First-principles data

We ran vdW-DF on CrMoN2 [P3m1] (4 + 4 superlattice) and found that its calculated band gap is 0.00 eV. When a 2D sheet of STeW (180°-twisted bilayer with S in the hollow position) is calculated with PBE+D3(BJ), the lattice constant a is 3.328 Å, the mean distance to the nearest neighbour is 2.525 Å, the height between the outermost atoms is 9.988 Å and the spacing of the two layers' centres is 6.582 Å. When C2SSeZr4 [P-3m1] (superlattice period 2 + 2) is calculated with GGA-PBEsol, the volume is 15.4 Å³ per atom. When yttrium orthotantalate [I-4m2] is calculated with GGA-PBEsol, the formation energy is -3.25 eV per atom. Experiment gives YTaO4 (M' monoclinic, P2/c) a formation enthalpy of -2067 kJ/mol (powder, 298 K, oxide melt solution calorimetry with literature oxide enthalpies).